Simulation summary

A substitutional bismuth impurity at the tin site (Bi_Sn) in ordered Sn₀.₅Si₀.₅O₂ in Cmmm (1/8 substitution) was studied in PBEsol, where its a-axis lattice constant equals 6.309 Å, its b lattice parameter equals 6.477 Å, its c equals 2.969 Å, its average distance from the dopant site to its 6 nearest neighbors equals 2.157 Å and its volume change per atom equals 1.861 %. Within PBEsol, GaAlNAs in P3m1 (under -1% of biaxial strain in the (0001) plane (on the ordered crystal's own axes)) is found to have an a-axis lattice constant of 3.525 Å and a c of 6.010 Å. Fe substituting for Co in V6IrCo in Pm-3 (1 in 4) was studied in PBEsol, where its a-axis lattice constant equals 4.668 Å, its average distance from the dopant site to its 12 nearest neighbors equals 2.592 Å and its volume change per atom equals 0.025 %. TiMoN₂ in P6̄m2 was studied in PBEsol, where its a-axis lattice constant equals 2.841 Å, its c equals 5.528 Å, its mass density equals 7.386 g/cm3, its mean NN distance equals 2.137 Å and its shortest interatomic distance d_min equals 2.128 Å. YScAlN₃ in Imm2 was studied in PBE, where its a-axis lattice constant equals 3.165 Å, its b lattice parameter equals 4.669 Å, its c equals 9.512 Å, its mass density equals 4.793 g/cm3, its mean NN distance equals 2.169 Å and its average distance from Y to its 6 nearest neighbors equals 2.342 Å. ordered Hf₀.₅Ti₀.₅SSe in P2/m was studied in r2SCAN+D3(BJ), where its a-axis lattice constant equals 5.987 Å, its b lattice parameter equals 3.589 Å, its c equals 6.211 Å, its mass density equals 5.581 g/cm3, its mean NN distance equals 2.499 Å and its conventional-cell β equals 91.36 °. boron nitride in Fmm2 was studied in rev-vdW-DF2, where its a-axis lattice constant equals 2.512 Å, its b lattice parameter equals 6.558 Å and its c equals 4.344 Å. NiTi2 in Fm-3m was studied in PBE, where its a-axis lattice constant equals 5.844 Å, its mass density equals 5.140 g/cm3, its mean NN distance equals 2.530 Å and its shortest interatomic distance d_min equals 2.530 Å. Within PBEsol, permingeatite (Cu₃SbSe₄) is found to have an a-axis lattice constant of 5.629 Å and a c of 11.21 Å. Measurements on it find a = 5.654, c = 11.256 Å (298 K). Sr₂ScVO₆ in I4/m was studied in PBE, where its a-axis lattice constant equals 5.587 Å, its c equals 7.983 Å, its mass density equals 4.894 g/cm3, its mean NN distance equals 2.062 Å and its average distance from Sr to its 12 nearest neighbors equals 2.809 Å. Within PBEsol, a substitutional zirconium impurity at the indium site (Zr_In) (site 2 of 3) in ordered Ga₀.₅In₁.₅O₃ in R3 (1/12 substitution) is found to have an a-axis lattice constant of 5.402 Å, a c of 14.27 Å, an average distance from the dopant site to its 6 nearest neighbors of 2.120 Å and a volume change per atom of 0.939 %. A substitutional tin impurity at the gallium site (Sn_Ga) in Zr₂Fe₃Ga in P6₃/mmc (1/6 substitution) was studied in PBEsol, where its a-axis lattice constant equals 4.973 Å, its c equals 8.100 Å, its average distance from the dopant site to its 6 nearest neighbors equals 2.583 Å and its volume change per atom equals 1.484 %. alpha-silver(II) fluoride in Pbca was studied in PBE+D3(BJ), where its a-axis lattice constant equals 5.258 Å, its b lattice parameter equals 5.679 Å, its c equals 5.805 Å, its mass density equals 5.589 g/cm3, its mean NN distance equals 2.102 Å and its mean interlayer d-spacing equals 2.902 Å. When it is measured, a = 5.568, b = 5.831, c = 5.101 Å (orthorhombic Pbca, single crystal, single-crystal X-ray diffraction, on the paper's own axes) and the density is 5.942 g/cm³ (293 K). A substitutional cadmium impurity at the gallium site (Cd_Ga) in ordered ScIn₀.₅Ga₀.₅O₃ in R3 (1/4 substitution) was studied in PBEsol, where its a-axis lattice constant equals 5.304 Å, its c equals 14.29 Å, its average distance from the dopant site to its 6 nearest neighbors equals 2.224 Å and its volume change per atom equals 2.355 %. ordered Mg₀.₅Zn₀.₅Te in P4̄m2 was studied in PBE, where its a-axis lattice constant equals 4.472 Å and its c equals 6.394 Å. Hf₃SiO₈ in Cmmm was studied in PBEsol, where its a-axis lattice constant equals 6.591 Å, its b lattice parameter equals 6.605 Å, its c equals 6.190 Å, its mass density equals 8.523 g/cm3, its mean NN distance equals 1.919 Å and its shortest interatomic distance d_min equals 1.826 Å. Within PBEsol, GaBSb₂ in P3m1 is found to have an a-axis lattice constant of 3.966 Å and a c of 13.36 Å. A substitutional chlorine impurity at the tellurium site (Cl_Te) in ordered GaTe₀.₂₅Se₀.₅S₀.₂₅ in P2/m (dopant: Cl, 12.5%) was studied in PBE+D3(BJ), where its a-axis lattice constant equals 6.569 Å, its b lattice parameter equals 3.826 Å, its c equals 16.00 Å, its average distance from the dopant site to its 3 nearest neighbors equals 2.533 Å and its volume change per atom equals -0.440 %. Within PBEsol, a sheet of FeSe (remark: doubtful) is found to have an a-axis lattice constant of 3.618 Å and an out-of-plane distance between the outermost atoms of 2.766 Å. Within r2SCAN, Cd substituting for Al in Ga2AlAs2Sb in P3m1 (1 in 4) is found to have an a-axis lattice constant of 4.123 Å, a c of 10.24 Å, an average distance from the dopant site to its 4 nearest neighbors of 2.640 Å and a volume change per atom of 1.278 %. Within PBEsol, a substitutional aluminum impurity at the germanium site (Al_Ge) in dinickel germanide in P6₃/mmc (1/12 substitution) is found to have an a-axis lattice constant of 3.977 Å, a c of 5.003 Å, an average distance from the dopant site to its 11 nearest neighbors of 2.514 Å and a volume change per atom of -0.081 %. A substitutional tellurium impurity at the iodine site (Te_I) in potassium iodide in Immm (-2.25% (110) epitaxial strain, dopant fraction 1/16) was studied in PBEsol, where its a-axis lattice constant equals 4.849 Å, its b lattice parameter equals 5.055 Å, its c equals 6.857 Å, its average distance from the dopant site to its 6 nearest neighbors equals 3.502 Å and its volume change per atom equals 0.592 %. Within PBE, a substitutional silicon impurity at the bismuth site (Si_Bi) in Ba₂BiTaO₆ in R3̄ (1/4 substitution) is found to have an a-axis lattice constant of 6.119 Å, a c of 15.02 Å, an average distance from the dopant site to its 6 nearest neighbors of 2.355 Å and a volume change per atom of -0.081 %. HfZrN2 in P-1 was studied in r2SCAN, where its a-axis lattice constant equals 3.217 Å, its b lattice parameter equals 5.570 Å and its c equals 5.601 Å.